When BN (boron nitride) in F-43m is calculated with MS2, the volume is 6 Å^3/atom. In the lab, it shows a volume of 5.91 Å³/atom (diffraction). We ran PBE on the Fe-Pt-Pd compound Fe4Pt3Pd in Cmmm ((010) in-plane biaxial strain of -0.5%) and found that its D(E) averaged from about 0.2 eV below to about 0.2 eV above EF is 0.663 states/eV per atom, its spin polarization ratio near the Fermi energy is -46.01 %, its maximum site-projected spin moment is 2.936 μB, its strain energy Es is 1.003 meV atom⁻¹ and its mean biaxial stress (tension positive) is -2.026 GPa. We ran PBEsol on CrTi4NbN6 (chromium titanium niobium nitride) in P-3m1 (-1% strain applied along the [0001] axis) (remark: doubtful) and found that its magnetic moment is 0.2 μ_B/atom. We ran PBE on anatase hafnium oxide in I4_1/amd ((001) in-plane biaxial strain of -2%) and found that its strain energy Es is 10.26 meV atom⁻¹ and its mean biaxial stress (tension positive) is -5.668 GPa. When B2 RuNb (lattice fixed to that of HfRu) is calculated with revPBE (remark: without LO-TO splitting), the maximum zone-center phonon frequency (no LO-TO splitting) is 79 cm^-1. We ran PBE on CsCl-type TiCo and found that its volume is 13 Å^3/atom. We ran PBEsol on a two-dimensional crystal of MnI2 (manganese(II) iodide) (remark: not the ground state) and found that its average nearest-neighbor distance is 2.866 Å, its geometric thickness (center to center of the outermost atoms) is 3.282 Å, its a-axis length is 4.070 Å and its average nearest-neighbor distance at the 6-coordinate Mn site is 2.866 Å. When GeSiCSn in Pmn21 is calculated with PBEsol, the formation enthalpy is 0.2 eV per atom. We ran PBE on Lu2Co3Si5 (lutetium cobalt silicide) in Ibam and found that its a-axis length is 9.429 Å, its lattice parameter b is 11.24 Å, its lattice parameter c is 5.440 Å, its mass density is 7.687 g/cm³ and its average nearest-neighbor distance is 2.380 Å. When AlSb (aluminum antimonide) is calculated with PBEsol, the ν_VRH is 0.272, the Vickers hardness predicted by an empirical model is 4.386 GPa, the longitudinal sound speed in the polycrystalline material is 4.679 km/s, the shear sound speed (polycrystalline) is 2.618 km/s and the θD from elastic constants is 281.9 K. Experimentally, AlSb (F-43m) has a Poisson's ratio of 0.33 (zincblende), a Knoop hardness of 4 GPa, a longitudinal speed of sound of 4.91 km/s, a transverse speed of sound of 2.84 km/s and a Debye temperature of 292 K (referred to 0 K). When SiO2 in P6322 (+2.4% biaxial strain in the (10-10) plane) is calculated with Vashishta (force field), the volume is 16 Å^3/atom. Experimentally, unstrained SiO2 (P3221) has a volume of 12.54 Å³/atom (diffraction). We ran AM05 on Al2Ti4CN in P-3m1 (P = 2.5 GPa) and found that its calculated electronic band gap is 0.0 eV. We ran LDA on ordered IrGe0.125Si0.875 in Cm and found that its D(E) averaged from about 0.4 eV below to about 0.4 eV above EF is 0.449 states/eV per atom. When CsRbSr2Cl6 (cesium rubidium strontium chloride) in Amm2 ((001) in-plane biaxial strain of +1%) is calculated with r²SCAN, the calculated electronic band gap is 6.0 eV. We ran PBE on SnBi2Se2S in Imm2 (-0.5% uniaxial strain along [010]) and found that its maximum first-shell Sn–neighbour separation r_max is 3.116 Å and its average Poisson strain is 0.104 %. We ran LDA on the Ni-Pd compound Ni3Pd in Fm-3m (P = 8 GPa) and found that its calculated electronic band gap is 0.0 eV. We ran PBE on K3TaNb2O9 (potassium tantalum niobium oxide) in Cm ((001) in-plane biaxial strain of +3%) and found that its conduction-band effective mass is 0.55 m₀. When GaBAs2 in R3m is calculated with r2SCAN0, the calculated electronic band gap is 1.7 eV. When Pt3NiGe2Si2 in Pm is calculated with r²SCAN, the D(E) averaged from about 0.2 eV below to about 0.2 eV above EF is 0.281 states/eV per atom. When MgSnAs2 (magnesium tin arsenide) in R3m is calculated with PBEsol, the a-axis length is 4.290 Å, the lattice parameter c is 20.77 Å, the mass density is 4.408 g/cm³, the average nearest-neighbor distance is 2.582 Å, the shortest Mg–X distance (X in the first shell) is 2.535 Å and the maximum first-shell Mg–neighbour separation r_max is 2.716 Å. When ZnNSe3 in C2/m (P = 3 GPa) is calculated with PBE+D3(BJ), the volume is 18 Å^3/atom. When TaNb2AsO10 in Pm is calculated with SCAN, the conduction-band effective mass is 0.74 m₀. When PbSiC2 in P-4m2 is calculated with r2SCAN0, the calculated smallest valence-to-conduction band gap at the same k-point is 2.626 eV. When BaSrTi2O6 (BST50) in R3m ((0001) in-plane biaxial strain of -3%) is calculated with PBE, the strain energy Es is 24.60 meV atom⁻¹ and the mean biaxial stress (tension positive) is -10.67 GPa.